{"compound": "orthorhombic lithium nitridoferrate(III) (Li₃FeN₂)", "space_group": "No. 72", "system": "+1.8% shear strain between [001] and [100]", "method": "DFT (PBE)", "calculated band gap [eV]": 0.00}
{"compound": "orthorhombic PdAuSn₈", "space_group": "No. 21", "method": "MACE-MPA-0 (machine-learned potential)", "lowest optical phonon at the zone centre (negative if imaginary) [cm⁻¹]": 27.54}
{"compound": "CuAu-ordered Al₀.₅Ga₀.₅As", "method": "PBEsol+D3", "remark": "doubtful: it includes the strain energy of another functional's geometry", "energy of formation [eV per atom]": -0.39}
{"compound": "rhombohedral ordered PbS₀.₇₅Se₀.₂₅", "space_group": "No. 166", "system": "at 6 GPa", "method": "PBE0", "calculated smallest direct gap [eV]": 1.028}
{"compound": "rhombohedral ordered Hf₀.₆Zr₀.₄N", "space_group": "No. 166", "system": "+2% uniaxial strain along [1-100]", "method": "DFT (r2SCAN)", "density of states within about 0.2 eV of the Fermi level [states/eV per atom]": 0.318, "energy relative to the unstrained cell [meV/atom]": 5.031, "uniaxial stress, positive in tension [GPa]": 7.135}
{"compound": "monoclinic W₃MoSe₂Te₆", "space_group": "No. 6", "system": "-4.5% biaxial strain in the (001) plane", "method": "DFT-LDA", "density of states within about 0.4 eV of the Fermi level [states/eV per atom]": 0.309}
{"compound": "Ti2IrPtSi4", "space_group": "Pm", "system": "+3% biaxial strain in the (100) plane", "method": "SCAN", "volume [Å³ per atom]": 14.5}
{"compound": "hexagonal ordered InSe₀.₅S₀.₅", "space_group": "No. 187", "method": "DFT (r2SCAN)", "remark": "doubtful: it includes the strain energy of another functional's geometry", "energy of formation [eV per atom]": -0.69}
{"compound": "trigonal Ga₂AlSbN₂As₂", "space_group": "No. 156", "method": "MACE-MPA-0 (machine-learned potential)", "elastic constant C44 [GPa]": 14.41}
{"compound": "orthorhombic ordered Zr₀.₇₅Ti₀.₂₅O₂", "space_group": "No. 47", "method": "DFT (r2SCAN)", "remark": "doubtful", "mean electron mass [electron masses]": 1.80}
{"compound": "4H-Ag", "space_group": "P63/mmc", "system": "+0.75% uniaxial strain along [1-100]", "method": "EAM (force field)", "volume [Å³ per atom]": 17.1, "experiment": "unstrained Ag (P63/mmc): volume = 18.04 Å³/atom (diffraction)"}
{"compound": "monoclinic ZrTiSiGe", "space_group": "No. 6", "system": "+1.6% uniaxial strain along [010]", "method": "DFT (PBEsol)", "density of states within about 0.4 eV of the Fermi level [states/eV per atom]": 0.407, "energy relative to the unstrained cell [meV/atom]": 2.234, "uniaxial stress, positive in tension [GPa]": 2.719}